First-principles data

Calculations on Br<sub>2</sub>ClK [R-3m] with PET-OMAD-S (machine-learned potential) yield a V/N of 45 Å^3/atom.

With DFT (PBEsol), we obtain for As<sub>2</sub>SnZn [P-4m2] a V/N of 25 Å^3/atom. Experiment gives As2SnZn (I-42d) a volume of 25.04 Å³/atom (diffraction).

Calculations on AgCuAsO4 [I-4] with DFT (PBEsol) yield a V/N of 13 Å^3/atom.

Calculations on B<sub>4</sub>HfMo [Immm] with r²SCAN+D3(BJ)-ATM+SOC yield a V/N of 9 Å^3/atom.

Calculations on YSc3O6 [R-3] with MACE-MPA-0 (machine-learned potential) yield a V/N of 14 Å^3/atom.

With SevenNet-l3i5 (machine-learned potential), we obtain for D03 Fe3Ga [Fm-3m] a V/N of 12 Å^3/atom. Experimentally, Fe3Ga (Pm-3m) has a volume of 12.67 Å³/atom (diffraction).

With rMS-RPBEl, we obtain for AuScTe<sub>2</sub> [R3m] a V/N of 29 Å^3/atom.

Calculations on GaHf<sub>2</sub>Sb<sub>3</sub> [P-4m2] (at 4.5 GPa) with vdW-DF3-opt2 yield a V/N of 21 Å^3/atom.